First-principles data

Within r²SCAN, PdCd4Au2 in P-4m2 is found to have a ρ of 11.25 g cm⁻³, a mean NN distance of 2.866 Å, a lattice constant a of 4.044 Å, a unit-cell edge length c of 8.572 Å and an average distance from Cd to its 8 nearest neighbors of 2.909 Å.
Within HSE, ScInNb2O8 in P2 (1 + 1 superlattice) is found to have a ρ of 5.541 g cm⁻³, a mean NN distance of 1.990 Å, a lattice constant a of 4.755 Å, a b-axis lattice constant of 5.789 Å, a unit-cell edge length c of 5.156 Å and a lattice parameter β (conventional cell) of 90.23 °.
hexagonal HfTi6In in P-6m2 was studied in r²SCAN, where its ρ equals 6.548 g cm⁻³, its mean NN distance equals 2.921 Å, its lattice constant a equals 5.976 Å, its unit-cell edge length c equals 4.760 Å and its average distance from Ti to its 12 nearest neighbors equals 2.961 Å.
tetragonal Sr2Ag2Pd2ZnGe3 in P-4m2 (1 + 1 superlattice) was studied in r²SCAN, where its ρ equals 7.149 g cm⁻³, its mean NN distance equals 2.703 Å, its lattice constant a equals 4.473 Å, its unit-cell edge length c equals 10.30 Å, its average distance from Pd to its 4 nearest neighbors equals 2.511 Å and its average distance from Ag to its 4 nearest neighbors equals 2.696 Å.
Within GGA-PBEsol, MnCo2Ge in Fm-3m is found to have a ρ of 9.024 g cm⁻³, a mean NN distance of 2.448 Å, a lattice constant a of 5.653 Å and an average distance from Ge to its 8 nearest neighbors of 2.448 Å. In the lab, MnCo2Ge (Fm-3m) shows a = 5.743 Å (L2_1 Heusler, bulk).
Within r²SCAN, cubic Y2CdAg in Fm-3m is found to have a ρ of 6.606 g cm⁻³, a mean NN distance of 3.191 Å, a lattice constant a of 7.370 Å and an average distance from Cd to its 8 nearest neighbors of 3.191 Å.
Within r²SCAN, hexagonal TiTe in P-6m2 is found to have a ρ of 6.848 g cm⁻³, a mean NN distance of 2.795 Å, a lattice constant a of 3.675 Å, a unit-cell edge length c of 3.638 Å and an average distance from Ti to its 6 nearest neighbors of 2.795 Å.
orthorhombic Sc6SiGeS4 in Pmmn (2 + 2 superlattice) was studied in r²SCAN, where its ρ equals 3.675 g cm⁻³, its mean NN distance equals 2.652 Å, its lattice constant a equals 3.750 Å, its b-axis lattice constant equals 5.311 Å, its unit-cell edge length c equals 22.63 Å and its average distance from Ge to its 6 nearest neighbors equals 2.658 Å.
Ba2FeRuO6 in Fm-3m was studied in HSE, where its ρ equals 6.839 g cm⁻³, its lattice constant a equals 8.002 Å and its average distance from Ba to its 12 nearest neighbors equals 2.829 Å.
Within r²SCAN, rhombohedral Mg4PdPtCu6 in R-3m (2 + 2 superlattice) is found to have a ρ of 7.356 g cm⁻³, a mean NN distance of 2.593 Å, a lattice constant a of 4.856 Å, a unit-cell edge length c of 51.73 Å, an average distance from Pd to its 12 nearest neighbors of 2.715 Å and an average distance from Pt to its 12 nearest neighbors of 2.710 Å.
TmPdSb in F-43m was studied in GGA-PBEsol, where its ρ equals 9.544 g cm⁻³, its mean NN distance equals 2.821 Å, its lattice constant a equals 6.514 Å and its average distance from Pd to its 8 nearest neighbors equals 2.821 Å. Measurements on it find a = 6.473 Å (single crystal, 295 K, powder X-ray diffraction).
Within r²SCAN, monoclinic Y2Ni2Cu2ZnCd in Pm (1 + 1 superlattice) is found to have a ρ of 7.058 g cm⁻³, a mean NN distance of 2.538 Å, a lattice constant a of 5.059 Å, a b-axis lattice constant of 4.268 Å, a unit-cell edge length c of 6.681 Å and a lattice parameter β (conventional cell) of 101.9 °.
Within GGA-PBEsol, tetragonal USTe in P4/nmm is found to have a ρ of 9.397 g cm⁻³, a mean NN distance of 2.854 Å, a lattice constant a of 4.268 Å, a unit-cell edge length c of 7.715 Å and an average distance from S to its 4 nearest neighbors of 2.680 Å.
rhombohedral MnAsTe2 in R-3m (2 + 2 superlattice) was studied in GGA-PBEsol, where its ρ equals 6.944 g cm⁻³, its mean NN distance equals 2.793 Å, its lattice constant a equals 3.886 Å, its unit-cell edge length c equals 42.24 Å, its average distance from As to its 6 nearest neighbors equals 2.956 Å and its average distance from Mn to its 6 nearest neighbors equals 2.755 Å.
Within r²SCAN, orthorhombic Mg2SiGeO6 in Amm2 (2 + 2 superlattice) is found to have a ρ of 4.738 g cm⁻³, a mean NN distance of 1.878 Å, a lattice constant a of 13.59 Å, a b-axis lattice constant of 2.748 Å, a unit-cell edge length c of 9.211 Å and an average distance from Si to its 6 nearest neighbors of 1.814 Å.
Hf2ZrTiC2Si2 in Pm (1 + 1 superlattice) was studied in r²SCAN, where its ρ equals 8.128 g cm⁻³, its mean NN distance equals 2.266 Å, its lattice constant a equals 4.892 Å, its b-axis lattice constant equals 3.314 Å, its unit-cell edge length c equals 7.350 Å and its lattice parameter β (conventional cell) equals 98.84 °.
Within r²SCAN, hexagonal HfZrB4 in P6/mmm (2 + 2 superlattice) is found to have a ρ of 8.592 g cm⁻³, a mean NN distance of 2.056 Å, a lattice constant a of 3.151 Å, a unit-cell edge length c of 14.07 Å, an average distance from Hf to its 12 nearest neighbors of 2.513 Å and an average distance from Zr to its 12 nearest neighbors of 2.548 Å.
Within r²SCAN, tetragonal NbVRu4Zn2 in P4/mmm (1 + 1 superlattice) is found to have a ρ of 10.08 g cm⁻³, a mean NN distance of 2.622 Å, a lattice constant a of 3.074 Å, a unit-cell edge length c of 11.84 Å, an average distance from V to its 8 nearest neighbors of 2.599 Å and an average distance from Nb to its 8 nearest neighbors of 2.665 Å.
rhombohedral Cr3Mo3Si2 in R-3 (2 + 2 superlattice) was studied in r²SCAN, where its ρ equals 7.988 g cm⁻³, its mean NN distance equals 2.363 Å, its lattice constant a equals 6.660 Å, its unit-cell edge length c equals 16.24 Å, its average distance from Cr to its 14 nearest neighbors equals 2.715 Å and its average distance from Mo to its 14 nearest neighbors equals 2.751 Å.
TaVCo2Ni2Si6 in Pm (1 + 1 superlattice) was studied in r²SCAN, where its ρ equals 6.547 g cm⁻³, its mean NN distance equals 2.318 Å, its lattice constant a equals 6.617 Å, its b-axis lattice constant equals 3.820 Å, its unit-cell edge length c equals 6.747 Å and its lattice parameter β (conventional cell) equals 109.1 °.
2H-Ag was studied in r²SCAN, where its ρ equals 10.33 g cm⁻³, its mean NN distance equals 2.903 Å, its lattice constant a equals 2.903 Å, its unit-cell edge length c equals 4.753 Å and its average distance from Ag to its 12 nearest neighbors equals 2.905 Å. In experiments on it, a = 2.93, c = 4.79 Å (diffraction). In experiments on Ag (Fm-3m), the density is 10.5 g/cm³ (pure).
hexagonal Sc4ZrTiO2 in P-6m2 (1 + 1 superlattice) was studied in r²SCAN, where its ρ equals 4.345 g cm⁻³, its mean NN distance equals 2.462 Å, its lattice constant a equals 3.163 Å, its unit-cell edge length c equals 15.48 Å, its average distance from Zr to its 12 nearest neighbors equals 3.198 Å and its average distance from Ti to its 12 nearest neighbors equals 3.099 Å.
orthorhombic MoNi3Cu2Pd2 in Pmm2 (1 + 1 superlattice) was studied in r²SCAN, where its ρ equals 10.16 g cm⁻³, its mean NN distance equals 2.533 Å, its lattice constant a equals 3.695 Å, its b-axis lattice constant equals 3.727 Å, its unit-cell edge length c equals 7.262 Å and its average distance from Cu to its 12 nearest neighbors equals 2.583 Å.
monoclinic VPdIr2Pt2 in C2/m (1 + 1 superlattice) was studied in r²SCAN, where its ρ equals 17.89 g cm⁻³, its mean NN distance equals 2.715 Å, its lattice constant a equals 4.717 Å, its b-axis lattice constant equals 8.229 Å, its unit-cell edge length c equals 4.721 Å and its lattice parameter β (conventional cell) equals 109.3 °.
trigonal Cs3RbK2As2 in P3m1 was studied in HSE, where its ρ equals 3.351 g cm⁻³, its mean NN distance equals 3.610 Å, its lattice constant a equals 5.961 Å, its unit-cell edge length c equals 11.47 Å and its average distance from As to its 11 nearest neighbors equals 3.780 Å.
Within r2SCAN+rVV10, HfNbSeSTe2 in P3m1 (2 + 2 superlattice) is found to have a ρ of 6.931 g cm⁻³, a mean NN distance of 2.662 Å, a lattice constant a of 3.690 Å, a unit-cell edge length c of 25.92 Å, an average distance from S to its 3 nearest neighbors of 2.516 Å and an average distance from Se to its 3 nearest neighbors of 2.627 Å.
monoclinic CsRbHfF4Br2 in Cm (1 + 1 superlattice) was studied in r²SCAN, where its ρ equals 4.369 g cm⁻³, its mean NN distance equals 2.342 Å, its lattice constant a equals 13.95 Å, its b-axis lattice constant equals 6.378 Å, its unit-cell edge length c equals 5.412 Å and its lattice parameter β (conventional cell) equals 92.74 °.
hexagonal Mg4NiPdAl2 in P-6m2 (1 + 1 superlattice) was studied in r²SCAN, where its ρ equals 3.789 g cm⁻³, its mean NN distance equals 2.644 Å, its lattice constant a equals 4.330 Å, its unit-cell edge length c equals 8.537 Å, its average distance from Pd to its 11 nearest neighbors equals 2.790 Å and its average distance from Ni to its 11 nearest neighbors equals 2.750 Å.
SnBiSe3 in P21/m was studied in r2SCAN+rVV10, where its ρ equals 6.805 g cm⁻³, its mean NN distance equals 2.808 Å, its lattice constant a equals 7.129 Å, its b-axis lattice constant equals 4.062 Å, its unit-cell edge length c equals 9.831 Å and its lattice parameter β (conventional cell) equals 104.6 °.
Within GGA-PBEsol, tetragonal CoCuAuNi2 in P4mm (1 + 1 superlattice) is found to have a ρ of 12.11 g cm⁻³, a mean NN distance of 2.483 Å, a lattice constant a of 2.649 Å, a unit-cell edge length c of 17.07 Å, an average distance from Au to its 12 nearest neighbors of 2.677 Å and an average distance from Cu to its 12 nearest neighbors of 2.522 Å.
Within r²SCAN, Ca4Cu3Ag3Ga2 in R-3m (1 + 1 superlattice) is found to have a ρ of 5.707 g cm⁻³, a mean NN distance of 2.802 Å, a lattice constant a of 5.546 Å, a unit-cell edge length c of 26.67 Å, an average distance from Ag to its 6 nearest neighbors of 2.835 Å and an average distance from Cu to its 6 nearest neighbors of 2.692 Å.
tetragonal Hf2TaNbCr8 in P-4m2 (1 + 1 superlattice) was studied in r²SCAN, where its ρ equals 10.24 g cm⁻³, its mean NN distance equals 2.603 Å, its lattice constant a equals 4.934 Å, its unit-cell edge length c equals 6.970 Å, its average distance from Nb to its 16 nearest neighbors equals 2.926 Å and its average distance from Ta to its 16 nearest neighbors equals 2.921 Å.